* monoclinic InNbO4: r²SCAN volume 12.1 Å³ per atom [experiment: volume = 11.96 Å³/atom (diffraction)]
* MgYPd4Sn2 in R-3m, (11-20) surface, 11.5 Å film: HSE06 (remark: doubtful: it includes the strain energy of another functional's geometry) surface energy 1.01 J/m²
* Nb3W in R-3m, neutral W-site vacancy, 32-atom cell: GGA-PBEsol density of states within about 0.4 eV of the Fermi level 1.108 states/eV per atom
* Nb5WC3N3 in P3m1, B replacing N (site 2 of 3), 1 in 12: r²SCAN lattice constant a 2.988 Å, lattice constant c 17.19 Å, mean distance from the doped site to its 6 nearest neighbours 2.249 Å, change in volume per atom 0.587 %
* La3IrAu in Cmcm, neutral Ir vacancy, 30-atom cell: r²SCAN+SOC density of states within about 0.4 eV of the Fermi level 1.017 states/eV per atom
* NpOI in P4/nmm: rVV10 energy of formation -2.52 eV per atom
* Pb3SeTe2 in C2/c, (010) surface, 6.7 Å film: HSE06 (remark: doubtful: it includes the strain energy of another functional's geometry) surface energy 0.49 J/m²
* CrMn2Si in P4/mmm, (110) surface, 3.9 Å film: GGA-PBEsol (remark: doubtful) work function 4.86 eV
* SrN6 in Fddd, neutral N-site vacancy (2-fold site), 56-atom cell: r²SCAN net spin moment of the cell 1 μB, largest spin moment on one atom 0.175 μB
* SrPd2Sb in Pnma, (010) surface, 10.6 Å film: LDA work function 3.50 eV
* CdZn2O3 in Cc, (010) surface, 15.1 Å film: BEEF-vdW (remark: doubtful: it includes the strain energy of another functional's geometry) surface energy 0.91 J/m²
* Pd5SnGe in P4/mmm, Cd substituting for Sn, 1 in 4: r²SCAN lattice constant a 4.015 Å, lattice constant c 6.988 Å, mean distance from the doped site to its 12 nearest neighbours 2.851 Å, change in volume per atom -0.040 %